Simulation summary

body-centered cubic Li / PBE / cell volume per atom: 20.3 A^3/atom; vs expt.: volume = 21.63 Å³/atom (293 K, diffraction)
trigonal SnGe2SeTe2 (space group P-3m1, No. 164) / PET-OMat-S (machine-learned potential) / bulk elastic modulus: 46 GPa
trigonal SiO2 (space group P3221, No. 154), under 9 GPa / MS2 / computed lowest direct band-gap energy E_dir: 6.854 eV; vs expt.: SiO2 (P42/mnm) at ambient pressure: optical gap = 8.75 eV (single crystal, 290 K, optical absorption threshold)
tetragonal Hf2TiN2O (space group I4/mmm, No. 139), under 8 GPa / PET-OMat-S (machine-learned potential) / cell volume per atom: 10.8 A^3/atom
tetragonal Sn2GeSi (space group P-4m2, No. 115), uniaxial strain ∥ [110]: +1%, transverse dimensions constant / PBEsol / total energy per atom referenced to zero strain: 0.621 meV per atom / uniaxial stress (+ tensile, − compressive): 0.896 GPa
hexagonal MgGeN2 (space group P-6m2, No. 187) / MACE-MPA-0 (machine-learned potential) (remark: without LO-TO splitting) / top zone-centre optical mode: 641 1/cm
HfZrO4, 2D slab, +2% in-plane uniaxial strain perpendicular to the shortest lattice vector / PBE / electron affinity: 3.30 eV
HfSe2, 2D slab, +0.8% in-plane uniaxial strain perpendicular to the shortest lattice vector / PBEsol (remark: without LO-TO splitting) / top zone-centre optical mode: 226 1/cm
MgTa2O6 (space group P42/mnm), at 4 GPa / revPBE / hole effective mass m_h* harmonically averaged over directions: 1.894 m_e
Ba2CaMoO6 (space group Fm-3m), +3% biaxial strain in the (001) plane / PET-OMat-S (machine-learned potential) / total energy per atom referenced to zero strain: 17.94 meV per atom / mean in-plane normal stress in the tension-positive convention: 5.881 GPa
RbAu2Br3 (space group Cmcm), on the lattice of CsAu2Br3 / HSE06@PBE / computed E_gap: 2.37 eV
orthorhombic Be3CoO4 (space group Amm2, No. 38) / HSEsol (remark: not the ground state) / net magnetic moment μ: 0.38 μB/atom
trigonal Zr2S3Se (space group P-3m1, No. 164) / GFN1-xTB (tight binding) (remark: doubtful: it relaxed to a cell whose proportions differ from the given one's by over 8%; without LO-TO splitting) / top zone-centre optical mode: 340 1/cm
rhombohedral CdHgZn3S5 (space group R3m, No. 160), biaxial ε_∥ = +1.6%, (0001) plane / r2SCAN / computed E_gap: 1.18 eV
monoclinic CSi3 (space group P21/m, No. 11) / r2SCAN / frequency of the lowest Γ-point optical mode (negative values denote imaginary frequencies): -582.6 1/cm
Ruddlesden–Popper Li2La2Ti3O10, biaxial ε_∥ = -1%, (110) plane / PBEsol / strain perpendicular to the (110) plane: 0.643 %
tetragonal Na2CaOF2 (space group P4/mmm, No. 123), biaxial ε_∥ = -1%, (001) plane / PBEsol / lattice parameter a: 4.600 Å / c-axis lattice parameter: 4.571 Å / D_calc: 2.404 g cm⁻³ / average nearest-neighbor distance: 2.285 Å / shortest O–X distance (X in the first shell): 2.285 Å / longest O–neighbour distance in the first coordination sphere: 2.300 Å
trigonal Sn4SSe5Te2 (space group P3m1, No. 156), +3% biaxial strain in (0001), no Poisson relaxation / PBE+D3 / computed E_gap: 0.00 eV
monoclinic InAlSe2Te (space group Cm, No. 8), uniaxial strain ε = +1.5% along [100] / PBE+D3(BJ) / N(E) within ~0.2 eV of E_F: 0.112 states/eV per atom / total energy per atom referenced to zero strain: 0.947 meV per atom / uniaxial stress (+ tensile, − compressive): 0.835 GPa
trigonal TlGaSSe (space group P3m1, No. 156) / vdW-DF-cx (remark: doubtful: it includes the strain energy of another functional's geometry) / E_form: -0.41 eV/atom
Sr2GaSbO6 (space group P4/mcc) / vdW-DF-cx (remark: doubtful) / hole effective mass m_h* harmonically averaged over directions: 1.535 m_e
orthorhombic PdAuSn8 (space group C222, No. 21), +2% biaxial strain in (001), no Poisson relaxation / PBE (remark: doubtful: the k-mesh, or the interpolation on it, may be too coarse) / N(E) within ~0.2 eV of E_F: 0.474 states/eV per atom
trigonal ScGe2SbTe5 (space group P3m1, No. 156), biaxial ε_∥ = -1.5%, (0001) plane / rev-vdW-DF2 / hole effective mass m_h* harmonically averaged over directions: 0.126 m_e / total energy per atom referenced to zero strain: 3.521 meV per atom / mean in-plane normal stress in the tension-positive convention: -1.288 GPa
cubic PtAl2 (space group Fm-3m, No. 225), at the lattice parameters of PtIn2 / MACE-MPA-0 (machine-learned potential) / frequency of the lowest Γ-point optical mode (negative values denote imaginary frequencies): 99.90 1/cm